Simulation summary

Formula, Space group, Case, Method, Remark, Result, observed
GeSbScSe4, "Cmme, No. 67", -, PET-OMat-S (machine-learned potential), -, shear modulus (Hill average) 29.43 GPa; Young's modulus (Hill average) 74.32 GPa; Poisson's ratio (Hill average) 0.263; longitudinal speed of sound in a polycrystal 4.190 km/s; transverse speed of sound in a polycrystal 2.378 km/s; elastic Debye temperature 268.1 K, -
SnCd3Se2Te2, P4mm, +3% biaxial strain in the (001) plane, rev-vdW-DF2, -, strain normal to the (001) plane -1.539 %, -
Bi7Pt4Sb, "R3, No. 146", +1.6% (0001) biaxial strain, PBEsol, -, "density of states within about 0.4 eV of the Fermi level 0.353 states/eV per atom; energy relative to the unstrained cell 4.099 meV/atom; mean in-plane stress, positive in tension 1.616 GPa", -
AsVSe4, P-6m2, -, PBE+D3(BJ), -, density of states within about 0.2 eV of the Fermi level 0.340 states/eV per atom; spin polarisation near the Fermi level -23.94 %; largest spin moment on one atom 0.910 μB, -
Cl3Mg2PSn, "P4/mmm, No. 123", -, PET-MAD-S 1.6 (machine-learned potential), -, elastic constant C44 19.37 GPa, -
Se4TiZr, "P-4m2, No. 115", external pressure of 3 GPa, PBE, -, volume 22.6 Å³ per atom, Se4TiZr (P2/m) at ambient pressure: volume 23.13 Å³/atom (diffraction)
BSb, -, sheet, RPBE, -, mean in-plane Young's modulus of the sheet 85.70 N/m, -
B1 AlAs, -, -, GFN1-xTB (tight binding), without LO-TO splitting, highest zone-center phonon frequency 231 cm⁻¹, "AlAs (zinc blende, F-43m): highest zone-centre phonon 363 cm⁻¹ (Raman)"
HfN2Zr, "P3m1, No. 156", -, MACE-MPA-0 (machine-learned potential), -, volume 12.0 Å³ per atom, -
naquite (FeSi), -, external pressure of 2 GPa, PBE, without LO-TO splitting, highest zone-center phonon frequency 472 cm⁻¹, "FeSi (cubic B20, P213) at ambient pressure: highest zone-centre phonon 454 cm⁻¹ (single crystal, 4 K, far-infrared reflectivity)"
KSe2V, "R3m, No. 160", -, PET-OMat-S (machine-learned potential), without LO-TO splitting, highest zone-center phonon frequency 229 cm⁻¹, -
TaNb2C3, Immm, +3% shear strain between [010] and [100], r2SCAN, -, mean distance to the nearest neighbour 2.230 Å; shortest distance from Nb to its first shell of neighbours 2.238 Å; longest distance from Nb to its first shell of neighbours 2.250 Å, -
BiInS2, "P-6m2, No. 187", -, PBEsol, -, formation energy -0.12 eV per atom, -
Ge3Si3N8, P-6, +1.5% uniaxial strain along [1-100], PBEsol, -, volume 11.6 Å³ per atom, -
Mg4O8SiTi, "F-43m, No. 216", -, MACE-MPA-0+D3(BJ) (machine-learned potential), -, volume 10.1 Å³ per atom, -
Hf2N3Ti, "C2/m, No. 12", "-3% strain along the [001] axis, no transverse cell relaxation", PBEsol, -, "density of states within about 0.4 eV of the Fermi level 0.328 states/eV per atom; energy relative to the unstrained cell 16.54 meV/atom; uniaxial stress, positive in tension -16.80 GPa", -